Computed values

## BaHfSe3 [P63/mmc]
PET-OMat-S (machine-learned potential) results
remark: without LO-TO splitting
highest optical phonon frequency at Γ: 225 1/cm

## NiIrGe2 [P21/m]
DFT-HSE06 results
computed VBM–CBM gap: 0.00 eV

## CaAt2 (calcium astatide) [P-3m1], (0001) plane strained biaxially by +3%
DFT (LDA) results
hole effective mass (harmonic mean over directions): 0.548 m0

## Co4AuSn5 [P4/mmm]
DFT (LDA) results
magnetic moment per atom: 0.14 μ_B/atom

## Pt10CuNi [P2/m]
r2SCAN+rVV10 results
magnetic moment per atom: 0.17 μ_B/atom

## Ag2MgSiS2Se2 [C2]
SCAN0 results
computed E_g (direct): 3.160 eV

## Ca5MgSe6 [P-62m]
DFT-HSE06 results
mean atomic volume: 30.8 Å³/atom

## Na2Hg2CaBi2 [R-3m]
HISS results
computed VBM–CBM gap: 0.00 eV

## Hf3GeN [Cmcm], (100)-plane biaxial strain: +1.6%, cell clamped out of plane
DFT-PBEsol results
N(E) within ~0.2 eV of E_F: 0.388 states/eV per atom
energy relative to the unstrained structure: 9.818 meV atom⁻¹
average in-plane stress (σ_xx + σ_yy)/2 (tensile > 0): 6.191 GPa

## CsTcI6 [R-3m]
DFT-r2SCAN results
ρ: 4.602 g/cc
mean nearest-neighbour distance: 2.900 Å
a: 7.727 Å
c-axis length: 20.77 Å
average I-site bond length (first coordination sphere): 2.699 Å

## Sr2SnO4 (strontium orthostannate) [P42/ncm], uniaxially strained by +1% along [001], zero transverse strain
DFT-HSE06 results
computed VBM–CBM gap: 4.51 eV
experimental value: unstrained Sr2SnO4 (Cmce): optical gap = 4.6 eV (roughly, at an unstated temperature, by optical absorption)

## PuH3 (plutonium trihydride) [P63/mmc]
DFT-PBEsol results
ρ: 10.73 g/cc
mean nearest-neighbour distance: 2.069 Å
a: 3.674 Å
c-axis length: 6.542 Å
average H-site bond length (first coordination sphere): 2.322 Å
experimental value: density = 9.61 g/cm³ (PuH3 type, hexagonal, X-ray), a = 3.78, c = 6.76 Å (PuH3 type, hexagonal)

## MgGaBSe2STe [P1]
DFT-PBEsol results
ΔE_f: -0.53 eV atom⁻¹

## RhNi7 [Fm-3m], -0.8% biaxial strain in the (001) plane
PBEsol+SOC results
magnetic moment per atom: 0.65 μ_B/atom

## TiPt3Cu2 [Cmmm]
r2SCAN+SOC results
ΔE_f: -0.60 eV atom⁻¹

## Cd2ZnSSe2 [Cmc21]
DFT-r2SCAN results
ΔE_f: -0.80 eV atom⁻¹

## Cs2SnF2Br4 [C2/m]
vdW-DF-cx results
ΔE_f: -2.08 eV atom⁻¹

## Y16Ni4Zn3Al [R3m]
DFT-PBE results
a: 9.454 Å
c-axis length: 23.09 Å

## K3TeO3F3 [R3], +1.5% biaxial strain in the (0001) plane
DFT-PBEsol results
average electron effective mass: 0.77 m0

## Mg4In4Ge [Cm]
PET-OMAD-S (machine-learned potential) results
Voigt–Reuss–Hill shear modulus: 11.51 GPa
polycrystalline Young's modulus (Hill): 31.62 GPa
Poisson's ratio (Voigt–Reuss–Hill average): 0.373
longitudinal sound speed in the polycrystalline material: 3.319 km/s
transverse elastic wave velocity in the polycrystal: 1.492 km/s
θ_D from elastic constants: 177.6 K

## HgZn5Se4Te2 [P31m]
DFT-PBEsol results
average electron effective mass: 0.06 m0

## SrCaAl2O5 [Cm]
HSE06+BSE results
reflectivity at 589 nm: 8.478 %
n at 589 nm: 1.821

## YCuGa [C2/m]
DFT-PBEsol results
K_0: 91 GPa

## Hg3Bi2S2Cl8 [C2/m], (100) plane strained biaxially by +0.8%
rev-vdW-DF2 results
energy relative to the unstrained structure: 0.316 meV atom⁻¹
average in-plane stress (σ_xx + σ_yy)/2 (tensile > 0): 0.361 GPa

## InGa5P6 [Pmm2], shear strain of +0.75% between the [100] and [010] directions
HSE06@PBE results
computed VBM–CBM gap: 2.14 eV

## Pd7Cu [Fm-3m]
DFT-HSE06 results
N(E) within ~0.2 eV of E_F: 0.795 states/eV per atom

## AuZnI3 [C2/m], in the InZnI3 lattice
GW (G₀W₀@r2SCAN) results
remark: doubtful: a control may not isolate what it is meant to, or may not be quite as described
computed E_g (direct): 4.076 eV
median of the energy distribution of optical transitions: 7.905 eV

## C30H18 [C2/c]
SevenNet-l3i5+D3(BJ) (machine-learned potential) results
mean atomic volume: 10.3 Å³/atom
experimental value: volume = 10.65 Å³/atom (296 K, diffraction)

## AuO [P21/c]
PBEsol+D3(BJ) results
remark: doubtful: the gap is so narrow that the bands may be crossed or inverted
computed VBM–CBM gap: 0.14 eV

## TaFeTe2 [P3m1], parallel spin configuration
MVS results
N(E) within ~0.4 eV of E_F: 0.519 states/eV per atom
spin polarization near the Fermi level: -78.82 %
largest on-site spin moment: 2.038 Bohr magnetons

## Pb2Lu2O5 [P4/mmm], in the Ba2Lu2O5 lattice
DFT-PBEsol results
average electron effective mass: 0.25 m0

## PdSiSe [Pca21], on the lattice of PdSiS
DFT-HSE06 results
computed VBM–CBM gap: 0.72 eV